Computed values

vdW-DF-cx gives pyrite-type nickel disulfide (remark: in its own antiferromagnetic order) a magnetic moment of 0.00 μB/atom.
r2SCAN meta-GGA gives Na2ZnGe2S6 (Cc) a lattice constant a of 7.296 Å, a lattice constant b of 12.377 Å, a lattice constant c of 11.535 Å and a cell angle β of 100.56 degrees.
optB86b-vdW predicts that calcite calcium carbonate has a formation energy of -2.42 eV/atom. Measurements on it find a formation enthalpy of -1206.9 kJ/mol (calcite, 298 K).
HSE06 hybrid DFT gives In(OH)3 (indium(III) hydroxide) (R-3, #148) a lattice constant a of 11.338 Å and a lattice constant c of 6.874 Å.
AM05 predicts that Heusler SnMnRh2 (remark: in its own antiferromagnetic order) has a magnetic moment of 0.00 μB/atom. In the lab, it shows a saturation moment per atom of 0.775 μB (L2_1).
revPBE+D3 gives CoTa2O6 (cobalt tantalate) (P42/mnm, #136) (remark: D3 may have made this false; of the electrons alone, at long wavelengths) a refractive index of 2.56 and a birefringence of 0.0774.
r²SCAN+D3, under hydrostatic pressure predicts that scheelite-type barium tungstate has a bulk modulus of 65 GPa. Experiment gives BaWO4 (I41/a) a bulk modulus of 52 GPa (scheelite, 300 K, powder x-ray diffraction under pressure).
rVV10 predicts that Pb3Y5 (P63/mcm, #193) has a magnetic moment of 0.00 μB/atom.
PBE+D3 predicts that ZnO (zinc(II) oxide) has a highest phonon at Γ with LO-TO splitting of 534 cm⁻¹. As measured, ZnO (P63mc) has a zone-centre LO phonon of 574 cm⁻¹ (wurtzite, A1, bulk sample, Raman spectroscopy).
r²SCAN0 gives HoPO4 (I41/amd) a bulk modulus of 166 GPa. Experiment gives HoPO4 (I41/amd) a bulk modulus of 152 GPa (zircon, single crystal, 300 K, high-pressure single-crystal XRD).
vdW-DF-cx predicts that rhombohedral gallium trifluoride has a volume of 11.6 Å³/atom. In the lab, it shows a volume of 11.77 Å³/atom (293 K, diffraction).
r²SCAN+rVV10 gives helvine (Mn4Be3Si3O12S) a bulk modulus of 125 GPa. In the lab, Mn4Be3Si3O12S (P-43n) shows a bulk modulus of 111 GPa (helvite, single crystal, single-crystal compression).
G0W0@HSE06 predicts that InBiBa2Se5 (Cmc21, #36) (structure relaxed with r2SCAN+rVV10) has a calculated least direct gap of 2.53 eV.
r²SCAN+rVV10 gives Bi2Mg2Ca (P-3m1, #164) a calculated band gap of 1.05 eV.
HSE06 hybrid DFT gives Bi12GeO20 (I23) a static dielectric constant of 44.4. Experimentally, it has a static permittivity of 38 (298 K, clamped).
LC-ωPBE predicts that skutterudite cobalt triarsenide (Im-3, #204) (with r2SCAN cell and atomic positions) has a calculated band gap of 4.45 eV. When it is measured, the band gap is 0.25 eV (skutterudite, approximate).
B3LYP predicts that zinc-blende cuprous bromide has a bulk modulus of 36 GPa. When it is measured, the bulk modulus is 39 GPa (zincblende).
HSE06+D3 gives AlInP2 (I-42d, #122) a lattice constant a of 5.621 Å and a lattice constant c of 11.191 Å.
vdW-DF2 gives tetragonal yttrium orthophosphate (remark: without LO-TO splitting) a highest zone-center phonon of 961 cm-1. Measurements on YPO4 (I41/amd) find a highest zone-centre phonon of 1056 cm⁻¹ (295 K, micro-Raman).
PBE+D3 gives beta-HfB2O5 a lattice constant a of 4.400 Å, a lattice constant b of 6.933 Å, a lattice constant c of 8.994 Å and a cell angle β of 90.76 degrees. Experimentally, it has a = 4.384, b = 6.905, c = 8.973 Å (X-ray diffraction, on the paper's own axes).
revPBE+D3 predicts that NaMgF3 (sodium magnesium fluoride) (Pnma, #62) has a volume of 11.6 Å³/atom. When NaMgF3 (Pnma) is measured, the volume is 11.31 Å³/atom (diffraction).
PBE0 predicts that delafossite copper indium oxide (remark: the highest of several in any direction) has a LO phonon at Γ of 724 cm⁻¹.
r²SCAN with independent particles and HSE06's gap, where absorption reaches 1 per μm predicts that Ti2Sm2O5S2 (I4/mmm, #139) (with r2SCAN cell and atomic positions) (remark: 4f levels left out) has a calculated optical gap of 2.80 eV. Experimentally, it has a band gap of 2.1 eV.
DFT-LDA gives W2BiEuO9 (Pnma, #62) a magnetic moment of 0.46 μB/atom.